{"formula": "Na2H16SO12", "sg": "#2", "case": "(001) plane strained biaxially by +1.5%", "xc": "DD-RSH-CAM", "computed E_gap [eV]": 10.63}
{"formula": "RbAu2As", "sg": "#63", "xc": "M06-HF", "computed E_gap [eV]": 5.71}
{"formula": "Bi6TeO12", "sg": "#148", "xc": "HSE06", "computed E_gap [eV]": 3.51}
{"formula": "TaCo4Au", "sg": "#216", "case": "FM spin arrangement", "xc": "r2SCAN", "computed E_gap [eV]": 0.00}
{"formula": "C10H4Bi2S2", "sg": "#14", "case": "(001) plane strained biaxially by -1%", "xc": "HSE06+D3(BJ)", "remark": "doubtful", "computed E_gap [eV]": 0.36}
{"formula": "CsKPdSi2", "sg": "P-6m2", "xc": "vdW-DF-C09", "computed E_gap [eV]": 0.54}
{"formula": "Ti2Pt3S4Se6", "sg": "#156", "case": "under 8 GPa pressure", "xc": "HSE06+D3(BJ)", "computed E_gap [eV]": 0.00}
{"formula": "ZnSiSbAs", "sg": "#24", "xc": "HSE06", "computed E_gap [eV]": 1.05}
{"formula": "Ba2ZnS3", "sg": "Pnma", "case": "+1.6% biaxial strain in the (001) plane, other dimensions held", "xc": "HISS", "computed E_gap [eV]": 3.31, "expt.": "unstrained Ba2ZnS3 (Pnma): band gap 3.18 eV (powder, optical absorption spectrum)"}
{"formula": "W2GaC", "sg": "#194", "xc": "MS0", "computed E_gap [eV]": 0.00}
{"formula": "Mo4AuGeC2", "sg": "P-6m2", "case": "-2.4% uniaxial strain along [11-20], other dimensions held", "xc": "r2SCAN", "computed E_gap [eV]": 0.00}
{"formula": "In3Ga5As8", "sg": "#160", "xc": "HSE06", "computed E_gap [eV]": 0.58}
{"formula": "Pb2SnS3", "sg": "#38", "case": "uniaxial strain ε = -1.5% along [001]", "xc": "LDA", "computed E_gap [eV]": 0.62}
{"formula": "Pb3CdSSe3", "sg": "#99", "case": "(001) plane strained biaxially by -0.5%", "xc": "WC", "computed E_gap [eV]": 0.00}
{"formula": "TiIrNi2Ge2", "sg": "#99", "xc": "HSE06", "computed E_gap [eV]": 0.00}
{"formula": "Cu10AlIn", "sg": "#189", "xc": "revTPSS", "computed E_gap [eV]": 0.00}